Crystal  Symmetry  Case  Theory  V/N [Å³ per atom]  measured
MgPd2Cu  Fm-3m  -  HSE  14  -
Ti4Ta4CrMo  P-1  -  MACE-MPA-0 (machine-learned potential)  17  -
Fe2RuAl3  P4/mmm  -  GGA-PBEsol  12  -
ScPdAgZn  F-43m  -  HSE  17  -
4Hb-tantalum disulfide  P63/mmc  ε_biax = -1.5% in the (11-20) plane  rVV10  19  unstrained TaS2 (Fmm2): volume = 35.06 Å³/atom (diffraction)
LaCuO2  P63/mmc  ε_biax = +1% in the (0001) plane  AM05  18  unstrained LaCuO2 (R-3m): volume = 18.10 Å³/atom (diffraction)
Ba2SrCaS4  P2/m  +2.25% [100] uniaxial strain  HSE  29  -
BaLaPd2P2  P-3m1  -  PET-MAD-S 1.6 (machine-learned potential)  23  -